DFT results

monoclinic molybdenum diarsenide (C2/m) / DFT (PBE) / density of states N(E) averaged over approximately EF ± 0.4 eV: 0.387 states/eV per atom
InAlB4N6 (Cm), Si substituting for B (site 2 of 4), 1 in 12 / DFT (PBEsol) / maximum atom-resolved spin moment: 0.056 μB
HfSnSi2O8 (Imm2) / DFT (PBEsol) (remark: doubtful: the cell and its end members may not have kept one structure) / formation energy referenced to the I41md phases of SnSiO4 and HfSiO4: 3.156 meV atom⁻¹
NdRh2Si2 (I4/mmm), (100) surface, 4.0 Å film / DFT (PBEsol) / density of states N(E) averaged over approximately EF ± 0.2 eV: 0.754 states/eV per atom
Ga1 In1 O3, slab cut parallel to the (100) plane, slab thickness of about 13 Å, indexed in the ordered cell, In atoms nearest the surface replaced with Sc / DFT (PBE) / electron affinity (EA): 3.92 eV
monoclinic Co1 Fe5 Ni4 (110) (P2/m), 4.3 Å thick / DFT (PBEsol) / surface formation energy: 2.84 J m-2
trigonal S4 Sn1 Ti1 (P-3m1), neutral missing Sn atom (VSn), relative to the pure elements, supercell of 24 atoms / TPSS (remark: doubtful: it includes the strain energy of another functional's geometry) / ΔEf: 3.34 eV
LiNbO2 (P63/mmc), neutral Nb vacancy, 32-atom cell / hybrid DFT (HSE06) (remark: doubtful) / total spin moment ms of the cell: 0.001 μB / maximum atom-resolved spin moment: 0.001 μB
CeFeSi, (100) film, about 8 Å thick (on the ordered crystal's own axes), with Sn for the outermost Si / DFT (PBEsol) / E_vac − EF: 3.43 eV
tetragonal Co2 Cu1 Ni1 (I4/mmm) / SevenNet-l3i5 (machine-learned potential) / min. optical phonon freq. at Γ (imag. as negative): 185.6 cm-1
orthorhombic Mn1 Nb1 P1 (010) (Pnma), 7.1 Å thick / DFT (r2SCAN) / magnetic moment: 0.93 μ_B/atom
zinc-blende ZnS (110), 7.6 Å thick / DFT (PBEsol) / mean NN distance: 2.265 Å / height difference between the highest and lowest nuclei in the film: 6.005 Å / shortest nearest-neighbor distance: 2.249 Å
AgBiPCl (R3m), sheet, 3 layers / r2SCAN+D4 (remark: doubtful) / E_vac − EF: 3.51 eV
cuprite (red copper oxide), (111) face, 9.8 Å thick / DFT (PBE) / theoretical lowest direct band-gap energy E_dir: 0.585 eV; vs lab value: bulk Cu2O (cuprite, simple cubic, Pn-3m): band gap = 2.12 eV (300 K, time-resolved two-photon photoemission)
Ba3Zr2HfO9 (P-3m1) / HSE06@PBE / theoretical largest spacing between adjacent energy levels near the Fermi level: 5.078 eV / theoretical energy gap between occupied and unoccupied states: 5.078 eV
tetragonal C2 Ge1 Si2 Sn1 (I-4m2) / DFT (PBEsol) / volume per atom: 15.3 Å^3/atom
BaCaGa4P4 (P-3m1) / DFT (PBE) / unit-cell edge length a: 3.934 Å / unit-cell parameter c: 17.04 Å / density ρ: 4.219 g/cm³ / mean NN distance: 2.587 Å / shortest nearest-neighbor distance: 2.459 Å
rock-salt lutetium monobismuthide (001), 12.3 Å thick / PET-OMat-S (machine-learned potential) / surface formation energy: 0.44 J m-2
trigonal Al1 In1 N1 Sb1 (P3m1), neutral missing Sb atom (VSb), 36-atom supercell / DFT (PBE) / mean radial displacement of the defect's first coordination shell (positive outward): -0.465 Å / maximum atomic displacement in the host lattice: 0.546 Å
Al2Ga4P3As3 (Cm) / DFT (PBE) / volume per atom: 22.2 Å^3/atom
trigonal Ge1 Si1 (P3m1), neutral missing Si atom (VSi) (next to 4 Si), 32-atom supercell / DFT (PBEsol) / mean radial displacement of the defect's first coordination shell (positive outward): -0.159 Å / maximum atomic displacement in the host lattice: 0.527 Å
monoclinic Hg3 Se1 Te4 Zn2 (Cm) / Stillinger-Weber (force field) / min. optical phonon freq. at Γ (imag. as negative): 35.78 cm-1
monoclinic Te4 Ti1 Zr1 (P2/m), 2D form, layer number N = 1 / DFT-LDA / E_vac − EF: 5.15 eV
monoclinic Au2 Cl1 I5 Rb2 (Cm) / DFT (PBEsol) / theoretical Eg: 0.42 eV